Computed values

1. trigonal Al3PSb2 (P3m1, #156): PBEsol (remark: without LO-TO splitting) top zone-centre optical mode 419 cm^-1
2. trigonal Fe2Co (P-3m1, #164): HSE12 (remark: without LO-TO splitting) top zone-centre optical mode 303 cm^-1
3. monoclinic Cs2HSeI (P21/m, #11): PBEsol (remark: without LO-TO splitting) top zone-centre optical mode 2292 cm^-1
4. Ca2SrHf2O7 (I4/mmm): PBEsol (remark: without LO-TO splitting) top zone-centre optical mode 754 cm^-1
5. rhombohedral PdNiF6 (R-3, #148): PBEsol (remark: without LO-TO splitting) top zone-centre optical mode 553 cm^-1
6. rhombohedral ZrSi3Ge4 (R3m, #160): PBEsol (remark: without LO-TO splitting) top zone-centre optical mode 383 cm^-1
7. cubic Hf2IrCu (Fm-3m, #225), at the lattice parameters of Hf2FeCu: PBEsol (remark: without LO-TO splitting) top zone-centre optical mode 171 cm^-1
8. hexagonal AlB2 (P6/mmm, #191), -0.5% [0001] uniaxial strain: PBEsol (remark: without LO-TO splitting) top zone-centre optical mode 989 cm^-1 [experimental value: unstrained AlB2 (hexagonal AlB2-type, P6/mmm): highest zone-centre phonon = 980 cm⁻¹ (Raman scattering)]